DFT results

Calculations on Pb2NbO2(SeO3)2Cl [P2_1, no. 4] with DFT (r2SCAN) yield a ΔH_f of -1.58 eV per atom.
When Fe4N (Pm-3m) is measured, the formation enthalpy is -2.55 kcal/mol (298 K). With DFT (PBE), we obtain for gamma′-Fe4N [Pm-3m, no. 221] a ΔH_f of -0.03 eV per atom.
With AM05, we obtain for AsSeI [P21/c] a ΔH_f of -0.20 eV per atom.
Calculations on Bi3FeMo2O12 [C2/c] with r2SCAN+U yield a ΔH_f of -1.74 eV per atom.
With optB86b-vdW, we obtain for Na2Ta4O11 [R-3c, no. 167] a ΔH_f of -2.91 eV per atom.
Calculations on BaGa4Se7 [Pc, no. 7] with revPBE yield a ΔH_f of -0.85 eV per atom.
In the lab, HfPd3 (P63/mmc) shows a formation enthalpy of -354 kJ/mol. Calculations on D024 HfPd3 [P6_3/mmc, no. 194] with DFT (r2SCAN) yield a ΔH_f of -0.89 eV per atom.
Experimentally, PbB4O7 (Pmn21) has a formation enthalpy of -2858 kJ/mol (298 K). With r2SCAN+rVV10, corrected for spin-orbit coupling, we obtain for PbB4O7 [Pmn2_1, no. 31] a ΔH_f of -2.45 eV per atom.
Calculations on sillenite-type Bi12SiO20 with DFT (r2SCAN) yield a ΔH_f of -1.47 eV per atom.
As measured, Li2MoO4 (R-3) has a formation enthalpy of -363.36 kcal/mol, or -2.251 eV/atom (298 K). With DFT (PBE), we obtain for Li2MoO4 [R-3, no. 148] a ΔH_f of -2.21 eV per atom.
Calculations on K2Au2SnS4 [P-1, no. 2] with DFT (PBEsol) yield a ΔH_f of -0.66 eV per atom.
With revPBE+D3, we obtain for Lu5In3 [P6_3/mcm, no. 193] a ΔH_f of -0.35 eV per atom.
With rVV10, we obtain for K2ZnSn2Se6 [P4/ncc, no. 130] a ΔH_f of -0.70 eV per atom.
Calculations on CeRh3 [Pm-3m, no. 221] with DFT (PBEsol) yield a ΔH_f of -0.59 eV per atom.
Experiment gives ZnS (F-43m) a formation enthalpy of -202.9 kJ/mol, or -1.051 eV/atom (sphalerite, 298 K). Calculations on zinc-blende ZnS [F-43m, no. 216] with rev-vdW-DF2 yield a ΔH_f of -0.86 eV per atom.
Calculations on chalcopyrite CuAlTe2 with DFT (r2SCAN) yield a ΔH_f of -0.42 eV per atom.
Experimentally, YSi (Cmcm) has a formation enthalpy of -135 kJ/mol (298 K). With BEEF-vdW, with its ensemble's spread, we obtain for CrB-type YSi a ΔH_f of -0.84 eV per atom.
With hybrid DFT (HSE06), we obtain for kamiokite (Fe2Mo3O8) a ΔH_f of -1.86 eV per atom.
With optB86b-vdW, we obtain for Sr3Cu2Sc2O5S2 [I4/mmm, no. 139] a ΔH_f of -2.59 eV per atom.
In experiments on K2SO4 (Pnma), the formation enthalpy is -1437.8 kJ/mol, or -2.1288 eV/atom (arcanite, 298 K). Calculations on K2SO4 [Pnma, no. 62] with B3LYP yield a ΔH_f of -1.95 eV per atom.
As measured, NbFe2 (P63/mmc) has a formation enthalpy of -40.8 kJ/mol (C14 Laves (MgZn2 type), drop solution calorimetry). Calculations on C14 NbFe2 with vdW-DF2 yield a ΔH_f of -0.12 eV per atom.
Measurements on ZnMn2O4 (I41/amd) find a formation enthalpy of -1337 kJ/mol (hetaerolite, 298.15 K). With PBE+U, we obtain for tetragonal spinel ZnMn2O4 a ΔH_f of -1.90 eV per atom.
Calculations on Gd4GaSbS9 [Aea2, no. 41] with r2SCAN, corrected for spin-orbit coupling yield a ΔH_f of -1.78 eV per atom.
Calculations on half-Heusler MnPtSn [F-43m] with DFT (LDA) yield a ΔH_f of -0.13 eV per atom.